DFT results

formula	symmetry	case	method	result	measured
KCsS	P63/mmc	-	MACE-MPA-0 (machine-learned potential)	frequency of the lowest Γ-point optical mode (negative values denote imaginary frequencies) 40.37 cm⁻¹	-
LiSnBr3	P21/m	+2.25% shear strain between [100] and [010]	DFT-PBEsol	frequency of the lowest Γ-point optical mode (negative values denote imaginary frequencies) 24.10 cm⁻¹; average ε∞ 4.258; n_avg (long-wavelength limit, mean over directions) 2.063	-
β-WB	Cmcm	+2.4% uniaxial strain along [010]	DFT-HSE06	frequency of the lowest Γ-point optical mode (negative values denote imaginary frequencies) 141.9 cm⁻¹	-
HgGaI4	P-1	-	DFT (LDA)	frequency of the lowest Γ-point optical mode (negative values denote imaginary frequencies) 18.01 cm⁻¹	-
LiThNSe	R-3m	-	DFT-PBEsol	frequency of the lowest Γ-point optical mode (negative values denote imaginary frequencies) 82.52 cm⁻¹; average ε∞ 6.857; n_avg (long-wavelength limit, mean over directions) 2.619; birefringence Δn (ne − no) -0.046	-
Fe2O3	R-3c	-	DFT-PBEsol	frequency of the lowest Γ-point optical mode (negative values denote imaginary frequencies) 180.4 cm⁻¹	-
BaPbZr2O6	Imm2	-	DFT-r2SCAN	frequency of the lowest Γ-point optical mode (negative values denote imaginary frequencies) 24.41 cm⁻¹; average ε∞ 4.976; n_avg (long-wavelength limit, mean over directions) 2.231	-
Na2ZnCl4	Cmmm	-	DFT-PBEsol	frequency of the lowest Γ-point optical mode (negative values denote imaginary frequencies) 74.62 cm⁻¹; average ε∞ 2.746; n_avg (long-wavelength limit, mean over directions) 1.657	-
POF	P21	-	HSE06+D3(BJ)	frequency of the lowest Γ-point optical mode (negative values denote imaginary frequencies) 58.72 cm⁻¹	-
beta-GaSe	P63/mmc	at 2 GPa	rev-vdW-DF2	frequency of the lowest Γ-point optical mode (negative values denote imaginary frequencies) 28.09 cm⁻¹; mean phonon thermal conductivity κph at a temperature of 300 K 13.65 W m-1 K-1; lattice thermal conductivity perpendicular to the c axis at 300 K 18.71 W m-1 K-1; c-axis component of the lattice thermal conductivity tensor at 300 K 3.543 W m-1 K-1; Tr(κL)/3 at 300 K with zero isotopic mass variance 14.28 W m-1 K-1	GaSe (P-6m2) at ambient pressure: thermal conductivity = 16.2 W/(m K) (single crystal, in the basal plane, 300 K, read from curves of Guseinov & Rasulov 1966), thermal conductivity = 2 W/(m K) (single crystal, along c, 300 K, read from curves of Guseinov & Rasulov 1966); GaSe (phase not stated) at ambient pressure: thermal conductivity = 9 W/(m K) (in the basal plane)
ordered BeHgS0.5Te1.5	Pmm2	-1% biaxial strain in the (001) plane	vdW-DF2	frequency of the lowest Γ-point optical mode (negative values denote imaginary frequencies) -26.97 cm⁻¹	-
MnNi5	Cmmm	-	DFT-PBEsol	frequency of the lowest Γ-point optical mode (negative values denote imaginary frequencies) 192.1 cm⁻¹	-